Calculated properties

Crystal; Symmetry; System; experimental value; Method; Remark; Maximum zone-center phonon frequency (no LO-TO splitting) [cm⁻¹]
epsilon-In₂S₃; -; under biaxial strain of -0.5% in the (101̄0) plane; unstrained In2S3 (beta, I41/amd): highest zone-centre phonon = 368 cm⁻¹ (300 K, Raman); DFT-r2SCAN; without LO-TO splitting; 344
NbTaV; Imma; +3% shear, axes [100] and [001]; -; SevenNet-l3i5 (machine-learned potential); without LO-TO splitting; 285
MnRuAuAl; F4̄3m; -; -; DFT-HSE06; without LO-TO splitting; 265
ordered In₀.₄Ga₀.₂Al₀.₄Sb; R3m; under 2 GPa pressure; -; GAM; "doubtful: the result may have an error that comes from the set-up or the analysis; without LO-TO splitting"; 315
zircon LuVO₄; -; ε_biax = +2.4% in the (001) plane, all other strains zero; unstrained LuVO4 (I41/amd): highest zone-centre phonon = 901 cm⁻¹ (Raman); DFT-r2SCAN; without LO-TO splitting; 886
Mn3Pb; Fm-3m; -; -; MACE-MPA-0 (machine-learned potential); "not the ground state; without LO-TO splitting"; 186
HfNbVN₃; Cm; -; -; PET-OMAD-S (machine-learned potential); without LO-TO splitting; 645
Cd₃IrAu₂; P4/mmm; -; -; DFT-PBEsol; "doubtful: it relaxed to a cell whose proportions differ from the given one's by over 8%; without LO-TO splitting"; 178
Th3P4-type Hf₃N₄; -; [110] axis strained uniaxially by +1.5%; -; DFT-r2SCAN; without LO-TO splitting; 701
HfTaB₄; P6/mmm; -; -; PET-OMAD-S (machine-learned potential); without LO-TO splitting; 768
MgAl2Se4; I-42m; +3% biaxial strain in the (001) plane; -; r2SCAN+D3(BJ); without LO-TO splitting; 400
BaZn₂N₂; P3̄m1; -; -; DFT-PBEsol; without LO-TO splitting; 460
LuMoN₃; Ama2; -; -; DFT-r2SCAN; without LO-TO splitting; 924
Ga2Al2As3Sb; Cmm2; +3% uniaxial strain along [010], other dimensions held; -; DFT-r2SCAN; without LO-TO splitting; 351
Mg4HfGeO8; F-43m; -; -; PET-OMat-S (machine-learned potential); without LO-TO splitting; 790
Ra₂CdSeO₆; Fm3̄m; in the Ra₂ZnSeO₆ lattice; -; DFT-HSE06; without LO-TO splitting; 741
Ta₂Hf₂Ru; I4/mmm; -; -; MACE-MPA-0 (machine-learned potential); without LO-TO splitting; 157
ordered Ga₀.₅In₀.₅As₀.₅Sb₀.₅; P3m1; -; -; BEEF-vdW; without LO-TO splitting; 237
CdHgS2; Pmc21; -; -; DFT-r2SCAN; without LO-TO splitting; 291
ordered W₀.₇₅Mo₀.₂₅Se₂; P6̄m2; -; -; GFN1-xTB (tight binding); "doubtful: it relaxed to a cell whose proportions differ from the given one's by over 8%; without LO-TO splitting"; 310
GdGaO3; R-3c; -; -; DFT-r2SCAN; without LO-TO splitting; 727
B2AsN; P-4m2; at 4 GPa; -; PET-OMat-S (machine-learned potential); without LO-TO splitting; 819
ilmenite-type MgSiO₃; -; [11̄00] axis strained uniaxially by +1.5%; unstrained MgSiO3 (R-3): highest zone-centre phonon = 802 cm⁻¹ (powder, 293 K, Raman spectroscopy); DFT-PBEsol; without LO-TO splitting; 773
AlBP₂; P3m1; -; -; DFT-PBEsol; without LO-TO splitting; 726
Ti₂Au₂NiCuZn₂; P4̄m2; -; -; PET-OMat-S (machine-learned potential); without LO-TO splitting; 243
ordered Cs₀.₂Rb₀.₂Li₀.₆I; Cm; -; -; DFT-HSE06; without LO-TO splitting; 301
TaSnSe₂; P6̄m2; [11̄00] axis strained uniaxially by -0.75%; -; DFT-r2SCAN; without LO-TO splitting; 279
Pt₂CuAl; P4/mmm; -; -; MACE-MPA-0 (machine-learned potential); without LO-TO splitting; 249
ordered K₀.₅Na₀.₅TaO₃; Fm3̄m; -; -; DFT-PBEsol; without LO-TO splitting; 945
IrRu; Pm3̄m; -; -; DFT-r2SCAN; without LO-TO splitting; 131
ordered LaInTe₀.₅Se₁.₅; Pm; -; -; PET-OMAD-S (machine-learned potential); without LO-TO splitting; 174
BaB₂SiTe₆; P1; -; -; DFT-HSE06; without LO-TO splitting; 576